Q: What does PBEsol give for the (11-20) surface of rhombohedral ordered In0.5Al0.5N (space group R3m, no. 160) (6.6 Å film)?
A: The surface energy γ is 1.58 J/m2.

Task: estimate the LDA result for the (100) surface of tetragonal GaInTe5 (space group I-4, no. 82) (4.0 Å film) (remark: doubtful: it includes the strain energy of another functional's geometry).
Answer: surface energy γ 0.35 J/m2

Q: What does r2SCAN give for tetragonal Os2LaSi2 (space group I4/mmm, no. 139)?
A: The formation energy per atom is -0.78 eV atom⁻¹.

Task: estimate the PET-OMat-S (machine-learned potential) result for the (010) surface of orthorhombic Ta3WO8 (space group Cmmm, no. 65) (7.1 Å film).
Answer: surface energy γ 0.85 J/m2

Q: What does r2SCAN give for the (100) surface of orthorhombic ordered ZnS0.8Se0.2 (space group Imm2, no. 44) (5.7 Å film)?
A: The conduction band minimum below the vacuum level is 3.41 eV.

Task: estimate the HSE06 result for the (11-20) surface of trigonal HgCdSTe (space group P3m1, no. 156) (4.4 Å film).
Answer: calculated electronic band gap 2.67 eV

Task: estimate the PBE+D3(BJ) result for monoclinic V2NbTaSe10 (space group Cm, no. 8) (remark: doubtful: the gap is so narrow that the bands may be inverted).
Answer: electron band mass 1.61 m_e

Q: What does HSE06 give for the (11-20) surface of trigonal AlGa2As2Sb (space group P3m1, no. 156) (4.1 Å film)?
A: The conduction band minimum below the vacuum level is 3.46 eV.

Task: estimate the PET-OMAD-S (machine-learned potential) result for monoclinic ordered Sb2Se2.5S0.5 (space group Cm, no. 8) (remark: doubtful: it includes the strain energy of another functional's geometry).
Answer: formation energy per atom -0.25 eV atom⁻¹

Q: What does PET-OMAD-S (machine-learned potential) give for a two-dimensional (2D) nanosheet of Sn2GeS2Se3Te?
A: The enthalpy of mixing from the two-dimensional end members Sn3S2Se3Te and Ge3S2Se3Te of the same structure type is 18.86 meV/atom.

Task: estimate the PBEsol result for a (100)-oriented slab of Cu3Si (tricopper silicide) (about 7 Å thick, with Au for the outermost Cu).
Answer: work function φ 5.22 eV

Q: What does optB86b-vdW give for neutral Sr(Ti) in cubic strontium titanium oxide (space group Pm-3m, no. 221) (40-atom cell, from the pure elements) (remark: doubtful: it includes the strain energy of another functional's geometry)?
A: The formation enthalpy is 10.94 eV.

Task: estimate the PBEsol result for the (010) surface of oP10-chromium tetraboride (5.4 Å film).
Answer: calculated electronic band gap 0.00 eV

Task: estimate the PBE result for the (10-10) surface of rhombohedral NbTiC2 (space group R-3m, no. 166) (5.4 Å film).
Answer: average distance from each atom to its closest neighbor 2.019 Å, geometric slab thickness excluding atomic radii 4.192 Å and smallest interatomic separation 1.995 Å

Q: What does PBE give for the (110) surface of orthorhombic Cd3SSe2 (space group Cmc21, no. 36) (12.7 Å film)?
A: The conduction band minimum below the vacuum level is 4.51 eV.

Q: What does PBEsol give for hexagonal AlAg (space group P-6m2, no. 187)?
A: The volume per atom is 16.2 Å³ per atom.
Experiment gives AlAg (R-3m) a volume of 17.18 Å³/atom (diffraction).

Task: estimate the r2SCAN result for the (110) surface of PtPdNi2 (space group Pmmm) (8.7 Å film).
Answer: magnetic moment per atom 0.67 Bohr magnetons per atom

Q: What does PBE+D3(BJ) give for Cd4ZnS2Se3 (space group Imm2)?
A: The calculated E_g^dir is 0.838 eV.

Q: What does PBEsol give for SnC3Si12 (space group P3m1)?
A: The electronic DOS in a window of about ±0.4 eV centered on the Fermi energy is 0.141 states/eV per atom and the mixing enthalpy with respect to P3m1 SnSi3 and P3m1 CSi3 is 40.94 meV/atom.

Task: estimate the PBEsol result for a neutral Mn vacancy in BaMn2As2 (space group I4/mmm) (25-atom cell, from the pure elements).
Answer: formation enthalpy 1.16 eV

Task: estimate the LDA result for the (11-20) surface of rhombohedral ZnPd (space group R-3m, no. 166) (5.7 Å film).
Answer: work function φ 4.94 eV

Q: What does PBEsol give for Ga(Sn) in a sheet of SnZrS4 (16.7% Ga)?
A: The calculated largest gap near E_F is 0.371 eV and the calculated electronic gap between occupied and empty levels is 0.000 eV.

Task: estimate the PET-MAD-S 1.6 (machine-learned potential) result for hexagonal Al3MgB8 (space group P6/mmm, no. 191).
Answer: formation energy per atom -0.12 eV atom⁻¹

Task: estimate the PET-OMat-S (machine-learned potential) result for the (001) surface of monoclinic ordered CoGe0.5Si0.5 (space group P21, no. 4) (13.6 Å film).
Answer: surface energy γ 1.73 J/m2